Calculated properties

HISS run on Sn2Si3 (Imm2), under 1.5 GPa pressure finished: volume = 25 Å³ per atom
AM05 run on γ-cuprous bromide (F-43m), under 0.5 GPa pressure finished: volume = 22 Å³ per atom [observed: CuBr (F-43m) at ambient pressure: volume 23.09 Å³/atom (diffraction)]
LDA run on A15 niobium-germanium (Pm-3n), +1.5% [110] uniaxial strain finished: volume = 16 Å³ per atom [observed: unstrained Nb3Ge (Pm-3n): volume 17.25 Å³/atom (diffraction)]
PBEsol run on Bi2Ca2Sr2S (I4/mmm), -3% [001] uniaxial strain finished: volume = 32 Å³ per atom
HSE12 run on ScTaC2 (R-3m) finished: volume = 12 Å³ per atom
PET-OMAD-S (machine-learned potential) run on aluminium arsenate (AlAsO4) (F-43m) finished: volume = 21 Å³ per atom [observed: AlAsO4 (P3121): volume 13.63 Å³/atom (293 K, diffraction)]
PBEsol run on Mo2WB2 (P4/mbm) finished: volume = 11 Å³ per atom
r²SCAN+rVV10 run on Mg3SSe2 (Immm), (001) biaxial strain, ε = -1% finished: volume = 19 Å³ per atom
rVV10 run on InGa3Te3S (P3m1), +2% biaxial strain in the (0001) plane finished: volume = 31 Å³ per atom
PET-MAD-S 1.6 (machine-learned potential) run on magnesium nitride (Mg3N2) (P63/mmc), (0001) biaxial strain, ε = +1% finished: volume = 13 Å³ per atom
PET-OMat-S (machine-learned potential) run on AuCo2Zr2 (Immm) finished: volume = 17 Å³ per atom
PBEsol run on MgLi2GeS4 (I-4) finished: volume = 21 Å³ per atom